DFT results

potassium niobium sulfide K₃NbS₄ (I4̄3m, no. 217)
functional: HSE06 hybrid DFT
computed E_g: 3.17 eV

PbMgC₂O₆ (R3̄, no. 148)
functional: DD-r²SCANH with spin-orbit coupling
computed E_g: 6.71 eV

palladium cadmium telluride Pd₅CdTe₂ (I4/mmm, no. 139), no spin
functional: r2SCAN meta-GGA
computed E_g: 0.00 eV

SrBaNI (P2/m, no. 10)
functional: r²SCAN+rVV10
computed E_g: 1.43 eV

ordered Na₀.₅Li₁.₅S (P2₁/m, no. 11)
functional: HSE06 hybrid DFT
computed E_g: 4.74 eV

titanium sulfide TiS₂ (R3̄m, no. 166)
functional: vdW-DF3-opt2
computed E_g: 0.00 eV
expt.: TiS2 (CdI2 type, P-3m1): band gap = 0.3 eV (single crystal)

Li2AgSb (F-43m)
functional: r2SCAN meta-GGA
computed E_g: 0.65 eV

lanthanum titanium niobium oxide LaTiNbO₆ (Pna2₁, no. 33)
functional: r²SCANh
computed E_g: 4.24 eV

zinc manganese oxide ZnMnO₂ (Pmc2₁, no. 26)
functional: r²SCAN+U
computed E_g: 1.18 eV

chromium iodide CrI₃ (P6₃/mcm, no. 193)
functional: HSE06 hybrid DFT
computed E_g: 1.80 eV
expt.: CrI3 (C2/m): optical gap = 1.14 eV (single crystal, 300 K, transmittance and reflectance)

GaLaTeO₆ (P312, no. 149)
functional: HSE06 hybrid DFT
computed E_g: 5.16 eV

Tl₂SiF₆ (F4̄3m, no. 216)
functional: r2SCAN meta-GGA
computed E_g: 5.39 eV